First-principles data

## MnPtF6 in R-3
PBEsol results
remark: not the ground state
volume: 13.7 Å³ per atom
measured: volume = 13.30 Å³/atom (diffraction)

## YbBi$_{2}$O$_{4}$I in No. 123, neutral O monovacancy (V$_\text{O}$), 32-atom cell
HSE06 results
density of states within about 0.4 eV of the Fermi level: 0.325 states/eV per atom